Compound & Space group & measured & Theory & Result \\
\hline
BiNa$_5$S$_4$ & Immm & - & HSE06 & calculated minimum direct band gap 2.49 eV \\
beta-TiCl3 & P63/mcm & - & HSE06 & calculated minimum direct band gap 2.47 eV \\
1T-HfS2 & P-3m1 & - & HSE06 & calculated minimum direct band gap 2.81 eV \\
BiCsF$_4$ & P6$_3$/mmc & - & HSE06 & calculated minimum direct band gap 6.26 eV; ρ$_{calc}$ 5.66 g cm⁻³ \\
PtRb$_2$S$_2$ & Immm & - & HSE06 & calculated minimum direct band gap 3.03 eV \\
B$_3$O$_4$F & Ama2 & - & r2SCAN & calculated minimum direct band gap 9.21 eV \\
SbSeI (antimony selenoiodide) & R$\bar{3}$m & - & HSE06 & calculated minimum direct band gap 1.31 eV \\
ScLiK$_2$H$_6$ & Fm$\bar{3}$m & - & PBE & calculated minimum direct band gap 2.95 eV \\
HgCuSeI & Pmma & - & HSE06+D3 & calculated minimum direct band gap 1.87 eV; ρ$_{calc}$ 7.17 g cm⁻³; energy above the convex hull of competing phases 13 meV/atom \\
Li$_2$IBr & Pmc2$_1$ & - & HSE06 & calculated minimum direct band gap 5.48 eV \\
Lu2CS & R-3m & - & HSE06 & calculated minimum direct band gap 0.86 eV; ρ$_{calc}$ 9.31 g cm⁻³ \\
Zn2GeON2 & Cmc21 & - & HSE06 & calculated minimum direct band gap 2.56 eV \\
AlYLi$_2$O$_4$ & I$\bar{4}$2m & - & HSE06 & calculated minimum direct band gap 7.11 eV \\
CrBeSr$_2$N$_4$ & I$\bar{4}$ & - & r2SCAN & calculated minimum direct band gap 1.55 eV \\
Li$_3$TaO$_4$ (lithium orthotantalate) & Pnma & Li3TaO4 (alloy, Fm-3m): smallest direct gap 4.95 eV (diffuse reflectance) & HSE06 & calculated minimum direct band gap 6.67 eV; ρ$_{calc}$ 4.72 g cm⁻³; energy above the convex hull of competing phases 31 meV/atom \\
KTl2CrF6 & Fm-3m & - & r2SCAN+U & calculated minimum direct band gap 3.32 eV \\
Al$_2$Be$_2$O$_5$ & C2/m & - & r2SCAN0 & calculated minimum direct band gap 9.82 eV; ρ$_{calc}$ 3.63 g cm⁻³; energy above the convex hull of competing phases 50 meV/atom \\
RuP$_4$ (ruthenium tetraphosphide) & C2/c & RuP4 (r, CdP4 type, P21/c): band gap 0.38 eV (powder, 300 to 500 K, thermal gap, twice the resistivity activation energy, resistivity vs temperature) & HSE06 & calculated minimum direct band gap 1.67 eV \\
RbNaTe & Pbca & - & HSE06 & calculated minimum direct band gap 2.62 eV; calculated band gap including spin-orbit coupling 2.42 eV \\
Cs4Sb2S5 & C2 & - & r2SCAN+rVV10 & calculated minimum direct band gap 2.64 eV \\
CsBa2Ta3O10 & P4/mmm & - & r2SCAN & calculated minimum direct band gap 2.86 eV \\
SnAgSc & F$\bar{4}$3m & - & r2SCAN & calculated minimum direct band gap 1.27 eV \\
LaLuO3 & R3c & LaLuO3 (perovskite, Pnma): optical gap 5.6 eV & PBE0 & calculated minimum direct band gap 6.62 eV; ρ$_{calc}$ 7.96 g cm⁻³ \\
Na2W3Mo3S6 & P-6 & - & HSE06 & calculated minimum direct band gap 0.66 eV \\